Sn3(PO4)2 (P21/c): theory against experiment

Volume. In the lab it is 16.85 Å³/atom (diffraction). Calculations give 15.57 Å³/atom with r²SCAN+rVV10 and 17.3 Å³/atom with DFT (r2SCAN).